Simulation summary

## tetragonal Li4NI [#129]
M08-HX results
calculated band gap: 3.3 eV

## monoclinic Au5Co [#12]
N12 results
remark: doubtful: it includes the strain energy of another functional's geometry
formation energy per atom: 0.1 eV per atom

## tetragonal Ga5InAg [#123], -1.2% (110) biaxial strain
GGA-PBEsol results
DOS within ~0.2 eV of EF: 0.384 states/eV per atom
energy difference ΔE with respect to the unstrained lattice: -0.616 meV atom⁻¹
average in-plane normal stress (+ tensile, − compressive): -0.081 GPa

## WAu3 [Pmmn], +0.75% uniaxial strain along [010]
HSE06 hybrid DFT results
DOS within ~0.2 eV of EF: 0.799 states/eV per atom
energy difference ΔE with respect to the unstrained lattice: 0.284 meV atom⁻¹
longitudinal stress in uniaxial tension (+) or compression (−): 0.762 GPa

## monoclinic ordered GaTe0.5Se0.25S0.25 [#6], uniaxial ε_[010] = +2%, ε⊥ = 0
Hartree-Fock results
calculated minimum direct band gap: 6.495 eV

## TiNbW2Al12 [Pmmm]
HSE06 hybrid DFT results
formation energy per atom: -0.3 eV per atom

## monoclinic V2Sc2O7 [#12], ferromagnetic configuration
r2SCAN meta-GGA results
formation energy per atom: -3.2 eV per atom

## CsCuC2 [P4/mmm]
SevenNet-0 (machine-learned potential) results
compression modulus: 24 GPa

## Hg5PbS3Se3 [P3m1]
r2SCAN meta-GGA results
remark: doubtful
formation energy per atom: -0.2 eV per atom

## Sb4SSeTe4, sheet, -2% uniaxial strain along a shortest lattice vector
HSE06@PBE results
calculated minimum direct band gap: 1.203 eV

## orthorhombic Fe5Co [#38], uniaxial ε_[100] = +2.4%, ε⊥ = 0
GGA-PBEsol results
remark: doubtful
calculated band gap: 0.0 eV

## CoCuBi [F-43m]
WC results
DOS within ~0.2 eV of EF: 1.052 states/eV per atom
average band velocity magnitude at EF: 3.565 10⁵ m/s
spin polarization around the Fermi energy: -45.14 %
largest atomic spin magnetic moment: 1.155 μ_B

## Li2ReCl6 [P-31m]
rVV10 results
remark: not the ground state; doubtful
me*: 3.03 m_0

## tetragonal AgPt6Sc [#123], +1.6% biaxial strain parallel to (001), zero out-of-plane strain
MACE-MPA-0 (machine-learned potential) results
energy difference ΔE with respect to the unstrained lattice: 9.326 meV atom⁻¹
average in-plane normal stress (+ tensile, − compressive): 5.572 GPa

## trigonal ordered Mo0.5W0.5S1.25Te0.75 [#156]
rVV10 results
formation energy per atom: -0.6 eV per atom

## tetragonal FeV [#123]
PET-OMat-S (machine-learned potential) results
volume per atom: 12 Å3/atom
experiment: FeV (Pm-3m): volume 12.32 Å³/atom (diffraction)

## monoclinic NbP2 [#12], +2% (001) biaxial strain
PET-MAD-S 1.6+D3(BJ) (machine-learned potential) results
energy difference ΔE with respect to the unstrained lattice: 9.835 meV atom⁻¹
average in-plane normal stress (+ tensile, − compressive): 4.828 GPa

## tetragonal Al2CdNi3 [#123]
SG4 results
volume per atom: 13 Å3/atom

## triclinic C4H4TlI3N2 [#2], P = 4 GPa
rVV10 results
me*: 0.73 m_0

## hexagonal SrHOCl [#186]
HSE06+BSE results
binding energy of the lowest zero-momentum exciton: 0.816 eV
energy of the lowest optically active exciton: 5.740 eV
589 nm refractive index with excitonic contributions included: 1.768

## Na4K2I5Cl [C2/m], on the lattice of Na4Ag2I5Cl
HSE06 hybrid DFT results
⟨dNN⟩: 2.991 Å
average distance from the K site to its 5 nearest neighbors: 3.230 Å

## C4H10N2O2 [Pnma], +1.6% biaxial strain in the (100) plane, other dimensions held
rVV10 results
hole effective mass (harmonic mean over directions): 3.276 m_0
energy difference ΔE with respect to the unstrained lattice: 0.800 meV atom⁻¹
average in-plane normal stress (+ tensile, − compressive): 0.849 GPa

## monoclinic CdLi2SiS2Se2 [#9], +0.75% (001) biaxial strain
r2SCAN meta-GGA results
me*: 0.24 m_0

## monoclinic V2MgO6 [#12]
GGA-PBEsol results
remark: doubtful: two programs disagree under PBEsol
reflectivity at 589 nm: 17.93 %
imaginary part of the refractive index at 193 nm: 1.337

## hexagonal AlTi3C2 [#194], strained +3% in shear between [1-100] and [0001]
HSE03 results
DOS within ~0.4 eV of EF: 0.245 states/eV per atom
energy difference ΔE with respect to the unstrained lattice: 4.785 meV atom⁻¹
shear stress: 4.040 GPa

## orthorhombic CoNb15 [#65]
HSE06 hybrid DFT results
DOS within ~0.4 eV of EF: 0.969 states/eV per atom

## Mn3Ge [P63/mmc]
GGA-PBEsol results
net magnetization: 1.1 μB per atom
experiment: Mn3Ge (D0_22, I4/mmm): saturation moment per atom 0.23 μB (298 K, composition Mn3.4Ge)

## tetragonal AuCs5O2Te [#123], uniaxial strain ε = +1.5% along [001]
GGA-PBEsol results
50th-percentile optical transition energy: 5.418 eV
energy difference ΔE with respect to the unstrained lattice: 0.875 meV atom⁻¹
longitudinal stress in uniaxial tension (+) or compression (−): 0.512 GPa

## trigonal NbZrC [#164], P = 10 GPa
AM05 results
DOS within ~0.4 eV of EF: 0.714 states/eV per atom

## BiOF, isolated sheet
r2SCAN meta-GGA results
⟨dNN⟩: 2.415 Å
height difference Δz between the highest and lowest atoms: 4.212 Å
a-axis length: 3.680 Å
average distance from the F site to its 8 nearest neighbors: 2.758 Å

## Ti5Te4 [I4/m]
GGA-PBEsol results
formation energy per atom: -0.3 eV per atom

## tetragonal WHfO4 [#113]
mBEEF results
volume per atom: 12 Å3/atom